First-principles data

Within PBEsol, HfGeSi in F222 (remark: doubtful) is found to have a cell length b of 8.671 Å and a lattice parameter c of 8.966 Å.
A sheet of As2S3 was studied in PBE, where its cell length b equals 11.36 Å, its nearest-neighbor distance averaged over all atoms equals 2.288 Å, its thickness between the outermost atoms equals 2.603 Å and its mean nearest-neighbour (NN) distance of sulfur for a coordination number of 2 equals 2.297 Å.
Nb$_{2}$O$_{8}$ScY in #3 was studied in PBEsol (remark: doubtful), where its cell length b equals 5.407 Å.
Within rev-vdW-DF2, an isolated sheet of orthorhombic GeS (1L nanosheet) (remark: doubtful) is found to have a cell length b of 4.415 Å.
Br$_{6}$IrTi in #5 was studied in PBE+D3(BJ) (remark: doubtful), where its cell length b equals 10.91 Å.
Experiment gives Se2Si (Ibam) a = 5.998, b = 9.669, c = 5.851 Å (diffraction, on the paper's own axes). Within r²SCAN+D3(BJ), orthorhombic Se$_{2}$Si (remark: doubtful) is found to have a cell length b of 9.669 Å.
A $\mathrm{Cl_{O}}$ center (site 4 of 4) in GeO$_{8}$Si$_{3}$ in #47 (with 12.5% chlorine) was studied in PBE (remark: doubtful), where its cell length b equals 8.116 Å.
Within PBEsol, a $\mathrm{Se_{I}}$ center (site 1 of 2) in I$_{3}$PbTl in #63 (with 8.33% selenium) (remark: doubtful) is found to have a cell length b of 14.92 Å.
Within PBEsol, a $\mathrm{Sb_{Ge}}$ center (site 2 of 4) in Ge$_{2}$N$_{4}$Si in #6 (1 out of 8) is found to have a cell length b of 3.076 Å, a lattice parameter c of 7.961 Å and an average of the 4 shortest interatomic distances from the doping site of 2.034 Å.
Within PBEsol, a $\mathrm{Br_{Te}}$ center (next to 1 Hg and 3 Zn) in HgS$_{2}$Te$_{2}$Zn$_{3}$ in #8 (with 25% bromine) (remark: doubtful) is found to have a cell length b of 4.088 Å, a lattice parameter c of 7.089 Å and a relative change in volume per atom of -0.133 %.
O$_{4}$SiSn in #4 was studied in PBE (remark: doubtful), where its cell length b equals 4.845 Å.
ScSi$_{2}$Yb in #38 (biaxially strained by +0.75% in the ordered crystal's own (100) plane) was studied in PBE, where its cell length b equals 4.245 Å and its lattice parameter c equals 10.46 Å.
Within PBE, a $\mathrm{N_{O}}$ center in Ag$_{2}$O$_{2}$Pb in #15 (with 25% nitrogen) (remark: doubtful) is found to have a cell length b of 9.235 Å.
Within PBEsol, Fe substituting for Pt (next to 2 S and 2 Te) in PdPt3S3Te in Pm (16.7% Fe) is found to have a cell length b of 3.547 Å, a lattice parameter c of 7.126 Å, an average of the 4 shortest interatomic distances from the doping site of 2.452 Å and a relative change in volume per atom of -1.686 %.
Within r2SCAN, NbO$_{5}$Ta in #10 is found to have a cell length b of 3.557 Å, a lattice parameter c of 12.16 Å and an interaxial angle β in the conventional cell of 90.02 deg.
A $\mathrm{Zr_{Hf}}$ center (next to 1 C and 5 N) in CHf$_{4}$N$_{3}$ in #12 (with 25% zirconium) was studied in r2SCAN, where its cell length b equals 3.224 Å, its lattice parameter c equals 5.589 Å and its average of the 6 shortest interatomic distances from the doping site equals 2.309 Å.
Within PBEsol, GeO$_{7}$Sc$_{2}$Si in #8 is found to have a cell length b of 8.612 Å, a lattice parameter c of 4.823 Å, a D$_{calc}$ of 3.824 g cm⁻³, a nearest-neighbor distance averaged over all atoms of 1.753 Å, an interaxial angle β in the conventional cell of 102.4 deg and a mean nearest-neighbour (NN) distance of scandium for a coordination number of 6 of 2.120 Å.
A $\mathrm{Sn_{Ti}}$ center in O$_{2}$Ti in #62 (1 out of 8) was studied in PBE, where its cell length b equals 3.816 Å and its average of the 5 shortest interatomic distances from the doping site equals 2.014 Å.
A $\mathrm{Sb_{Cd}}$ center in Cd$_{2}$MgO$_{6}$Zn$_{3}$ in #5 (with 25% antimony) was studied in PBE, where its cell length b equals 4.843 Å, its lattice parameter c equals 6.708 Å, its average of the 4 shortest interatomic distances from the doping site equals 2.164 Å and its relative change in volume per atom equals 1.767 %.
A $\mathrm{Ni_{Co}}$ center in Cl$_{2}$CoH$_{4}$O$_{2}$ in #12 (1 out of 4) was studied in r2SCAN, where its cell length b equals 8.430 Å, its lattice parameter c equals 3.516 Å and its average of the 2 shortest interatomic distances from the doping site equals 2.006 Å.
Within PBE, Cu$_{2}$O in #67 (ε$_{biaxial}$ = +2.4%, strain plane (110)) is found to have a cell length b of 6.239 Å and a lattice parameter c of 4.412 Å.
Within PBEsol, GeHfO$_{4}$ in #31 (remark: doubtful) is found to have a cell length b of 6.149 Å.
As$_{5}$O$_{12}$Sb$_{3}$ in #1 was studied in PBE+D3(BJ) (remark: doubtful), where its cell length b equals 5.539 Å.
Within r²SCAN+D3(BJ), a $\mathrm{Bi_{Zr}}$ center in HfS$_{4}$Zr in #12 (with 16.7% bismuth) is found to have a cell length b of 3.682 Å, a lattice parameter c of 6.382 Å, an average of the 6 shortest interatomic distances from the doping site of 2.745 Å and a relative change in volume per atom of 0.520 %.